DFT results

Experimentally, LaNi4Al (alloy, P6/mmm) has a shear modulus of 54.1 GPa (ultrasound).
Q: What does DFT (r2SCAN) give for LaNi4Al (space group Cmmm)?
A: The shear elastic modulus is 58 GPa and the tensile modulus is 153 GPa.

Q: What does DFT (r2SCAN) give for KBS2 (space group #15)?
A: The shear elastic modulus is 13 GPa and the tensile modulus is 33 GPa.

Q: What does DFT (r2SCAN) give for Th2H2Se (space group #164)?
A: The shear elastic modulus is 24.1 GPa and the tensile modulus is 66.7 GPa.

Q: What does DFT (r2SCAN) give for TaZnAl (space group Cmcm)?
A: The shear elastic modulus is 120 GPa and the tensile modulus is 290 GPa.